Ca2ZnN2 (I4/mmm): calculated and measured properties

Lattice constant c. Calculations give 12.46 Å with PBEsol, 12.59 Å with PBE and 12.56 Å with r2SCAN. In the lab it is 12.658 Å (powder X-ray diffraction).

Band gap. Calculations give 1.51 eV with GW (G₀W₀@PBE), 1.01 eV with r2SCAN, 1.65 eV with HSE06, 0.75 eV with PBE, 1.66 eV with mBJ, 0.65 eV with LDA, 1.82 eV with an optimally tuned hybrid with spin-orbit coupling, 2.09 eV with DD-RSH-CAM with spin-orbit coupling, 2.37 eV with GLLB-SC, 0.74 eV with vdW-DF-cx, 0.71 eV with TPSS, 1.59 eV with GW (G₀W₀@PBEsol), 0.66 eV with PBEsol and 2.04 eV with evGW0. In the lab it is 1.6 eV (optical gap, roughly, an indirect gap, at 300 K, by diffuse reflectance, on a polycrystal).

Direct gap. Calculations give 1.01 eV with PBEsol, 1.92 eV with GW (G₀W₀@PBEsol), 1.01 eV with PBE, 1.97 eV with HSE06, 1.90 eV with mBJ, 0.97 eV with TPSS, 0.92 eV with PBEsol+D3(BJ), 1.01 eV with LDA (VWN), 1.09 eV with PBE+D3(BJ), 1.97 eV with GW (G₀W₀@PBE), 1.01 eV with LDA, 2.30 eV with GW (G₀W₀@r2SCAN), 1.37 eV with r2SCAN and 1.34 eV with r2SCAN+rVV10. Experiment gives 1.9 eV (smallest direct gap, crystalline Ca2ZnN2, powder).

Volume. Calculations give 16.29 Å³/atom with PBE, 15.62 Å³/atom with HSEsol, 15.96 Å³/atom with optB88-vdW, 16.06 Å³/atom with HSE06, 15.65 Å³/atom with vdW-DF-C09, 16.19 Å³/atom with TPSS, 15.76 Å³/atom with PBE+D3(BJ), 15.78 Å³/atom with r2SCAN+rVV10, 15.16 Å³/atom with LDA, 15.26 Å³/atom with PBEsol+D3, 15.7 Å³/atom with PBEsol, 15.95 Å³/atom with r2SCAN, 16.35 Å³/atom with SevenNet-l3i5 (machine-learned potential) and 15.62 Å³/atom with PET-OMAD-S (machine-learned potential). Measurements give 16.26 Å³/atom (diffraction).

Formation energy. Calculations give -0.699 eV/atom with PBE, -0.741 eV/atom with SevenNet-l3i5 (machine-learned potential), -0.893 eV/atom with PET-MAD-S 1.6 (machine-learned potential), -0.758 eV/atom with HSEsol, -1 eV/atom with LDA, -0.75 eV/atom with the RPA on formation and cohesion (on PBEsol's orbitals), -0.67 eV/atom with HSE06, -0.75 eV/atom with the RPA on formation and cohesion (on PBE's orbitals), -0.778 eV/atom with PBE+D3(BJ), -0.758 eV/atom with PET-OMat-S (machine-learned potential), -0.869 eV/atom with r2SCAN, -0.808 eV/atom with PBEsol, -0.845 eV/atom with r2SCANh and -1.073 eV/atom with PBEsol+D3. Experiment gives -378.9 kJ/mol, or -0.7854 eV/atom (formation enthalpy, powder, high-temperature oxide melt drop solution calorimetry).

Lattice constant a. Calculations give 3.55 Å with PBEsol, 3.595 Å with PBE and 3.578 Å with r2SCAN. In the lab it is 3.583 Å (powder X-ray diffraction).